Task: estimate the PBE result for TaHfCN (space group Pmn21).
Answer: density of states N(E) averaged over approximately EF ± 0.4 eV 0.567 states/eV per atom

Task: estimate the PBE result for AlInO3 (space group C2/m).
Answer: calculated bandgap energy 2.45 eV

Task: estimate the PBE result for ordered Sn0.125Si0.875 (space group Pm) ((001) plane strained biaxially by -1.5%, remaining dimensions unchanged).
Answer: strain energy 5.899 meV/atom and average in-plane normal stress (+ tensile, − compressive) -2.943 GPa

Task: estimate the LDA+U result for Eu3In2O5F2 (space group I4/mmm) (on the lattice of Ba3In2O5F2) (remark: doubtful).
Answer: density of states N(E) averaged over approximately EF ± 0.4 eV 0.153 states/eV per atom and spin polarization ratio near the Fermi energy 80.91 %

Task: estimate the PBE result for In2ScLuN4 (space group Cm).
Answer: softest optical mode frequency at q = 0 (negative if unstable) 98.82 cm-1

Task: estimate the PBEsol result for Sn2CGe (space group Pmm2) (remark: doubtful: it relaxed to a cell whose proportions differ from the given one's by over 8%).
Answer: cell volume per atom 21.0 Å³ per atom

Task: estimate the PBEsol result for ordered Sc0.6Al0.4N (space group Immm) (+1% (001) biaxial strain).
Answer: electron band mass 0.31 mₑ

Q: What does PBE give for ZnSnPAs (space group Pmm2) (+0.5% uniaxial strain along [010])?
A: The cell volume per atom is 24.8 Å³ per atom.

Task: estimate the PBE result for HfSnN2F2 (space group P-4m2).
Answer: hole effective mass (harmonic mean over directions) 1.617 mₑ

Q: What does PBE give for Ba2Sb2O5 (space group P21/c)?
A: The E_form is -2.07 eV atom⁻¹.

Task: estimate the PBEsol result for MnY2BaO5 (space group Immm) (-0.8% strain applied along the [100] axis).
Answer: maximum first-shell bond length around yttrium 2.407 Å

Q: What does SevenNet-l3i5 (machine-learned potential) give for BC8 tin?
A: The cell volume per atom is 32.5 Å³ per atom.
Experimentally, Sn (I41/amd) has a volume of 27.06 Å³/atom (298 K, diffraction).